Computed values

crystal, space group, case, method, remark, result, experiment
SiGe3, P-6m2, -, PBEsol, doubtful: the gap is so narrow that the bands may be crossed or inverted, computed lowest direct band-gap energy E_dir 0.249 eV, -
tellurium-I, -, +1.2% uniaxial strain along [1-100], PBEsol, -, volume per atom 32 Å3/atom, unstrained Te (P3121): volume = 33.99 Å³/atom (diffraction)